First-principles data

Fe2Al [P-3m1], (0001) surface, 5.1 Å film by r²SCAN -> density of states within about 0.2 eV of the Fermi level 0.334 states/eV per atom, spin polarisation near the Fermi level -21.25 %, largest spin moment on one atom 2.728 μB, orbital moment of the most magnetic element 0.045 μB
ZrAgAl [Cmcm], (010) surface, 8.0 Å film by HSE06 (remark: doubtful: it includes the strain energy of another functional's geometry) -> surface energy 1.4 J/m²
NiCdPd10 [C2/m] by AM05 -> density of states within about 0.4 eV of the Fermi level 1.471 states/eV per atom, spin polarisation near the Fermi level -24.65 %, largest spin moment on one atom 0.939 μB
Y2ScAu2 [P4/mbm] by PBEsol -> volume 23 Å³ per atom
In2Sc3Mg [P4/mmm], (110) surface plane, 5.0-Å-thick slab by r²SCAN+rVV10 -> surface energy 1.3 J/m²
Ag8Ti [I4/mmm] by PBEsol -> formation energy 0.1 eV per atom
Fe3RuTi4 [P4/mmm] by SevenNet-0 (machine-learned potential) -> volume 13 Å³ per atom
Ga-III [I4/mmm], (110) surface plane, 14.0-Å-thick slab by PBEsol+D3 -> calculated band gap 0.0 eV; vs experimental value: bulk Ga (Cmce): band gap 0 eV (a metal, no gap)
Cu2SiS3 [Cmc21], (100) surface plane, 10.8-Å-thick slab by HSE06 -> electron affinity 3.1 eV
V2Sr3O8 [C2] by rMS-RPBEl -> calculated band gap 4.0 eV; vs experimental value: V2Sr3O8 (R-3m): band gap 3.45 eV (powder, 295 K, UV-visible diffuse reflectance)
La4PS3 [I4/mmm] by HSE06 -> bulk modulus 85 GPa
Sc4FeCu3 [Pmmm] by N12 -> density of states within about 0.4 eV of the Fermi level 0.812 states/eV per atom
MnTlLi2Br6 [P-1], (100) surface plane, 10.4-Å-thick slab by LDA (remark: doubtful: the cells may differ in a second way, such as a distortion that only some of them made, so their differences needn't come from the stated change) -> ionization energy 6.2 eV
ScNaP2S6 [Fdd2], Ge_P, 12.5% Ge doping by PBEsol -> calculated widest gap near the Fermi level 2.200 eV, calculated gap between filled and empty levels 0.093 eV
SnHgCu2S2Te2 [C2], neutral Cu_i, 32 atoms per supercell by PBEsol -> density of states within about 0.4 eV of the Fermi level 0.186 states/eV per atom
LaBaNO [R3m] by HSE06 -> formation energy -1.9 eV per atom
W2VSi6 [I4/mmm], Nb_V, 1 out of 4 by r²SCAN+rVV10 -> substitution energy 0.1 eV
VNb2S6 [Cm] by PBEsol (remark: doubtful: it includes the strain energy of another functional's geometry) -> energy of mixing from NbS2 and VS2 in the R3m structure 18.33 meV/atom
Sn3Ag5Pd4 [P3m1], Li_Ag (site 2 of 5), 1 out of 20 by HSE06 -> density of states within about 0.4 eV of the Fermi level 0.287 states/eV per atom
Pt3CaP [Pm], neutral V_Ca, 30 atoms per supercell by r²SCAN -> density of states within about 0.4 eV of the Fermi level 0.394 states/eV per atom
Pt4TiSe5Te5 [P3m1], neutral V_Te (site 3 of 5), relative to the pure elements, supercell of 45 atoms by SevenNet-l3i5 (machine-learned potential) (remark: doubtful: it includes the strain energy of another functional's geometry) -> formation energy 0.8 eV
Ga3Sr2 [Cmcm], (001) surface plane, 10.8-Å-thick slab by PBEsol -> surface energy 0.9 J/m²
Ba2AgO4 [I4/mmm], (001) surface, 12.9 Å film by HSE06 (remark: doubtful: it includes the strain energy of another functional's geometry) -> surface energy 0.4 J/m²
Nb4TaZrN6 [P3m1], neutral V_Nb (site 2 of 4), relative to the pure elements, supercell of 48 atoms by HSE06 (remark: doubtful: it includes the strain energy of another functional's geometry) -> formation energy 2.9 eV
ZnBa2Se3 [Pnma] by HSE06 -> calculated widest gap near the Fermi level 2.658 eV, calculated gap between filled and empty levels 2.658 eV
Pd2CoFe [I4/mmm], neutral V_Pd, relative to the pure elements, supercell of 32 atoms by MACE-MPA-0 (machine-learned potential) -> formation energy 1.9 eV
CuRh2Sr3 [R-3c], neutral V_Rh, relative to the pure elements, supercell of 24 atoms by MS-B86bl (remark: doubtful: it includes the strain energy of another functional's geometry) -> formation energy 0.4 eV
UK2O4 [I4/mmm], (001) surface plane, 13.2-Å-thick slab by PBEsol -> electron affinity 2.0 eV
CuAg5 [Cm], (010) surface plane, 5.6-Å-thick slab by r²SCAN (remark: doubtful) -> density of states within about 0.2 eV of the Fermi level 0.344 states/eV per atom
AuNi4Tb [F-43m], neutral Ni_Au, 24 atoms per supercell by HSE06 -> density of states within about 0.4 eV of the Fermi level 0.344 states/eV per atom, spin polarisation near the Fermi level -47.49 %, net spin moment of the cell 31.35 μB, largest spin moment on one atom 5.903 μB
Cr3Si-type SnMo3, As_Sn, 25% As doping by WC -> density of states within about 0.4 eV of the Fermi level 0.562 states/eV per atom
Pd3VTi5 [Fmm2] by PBEsol -> volume 15 Å³ per atom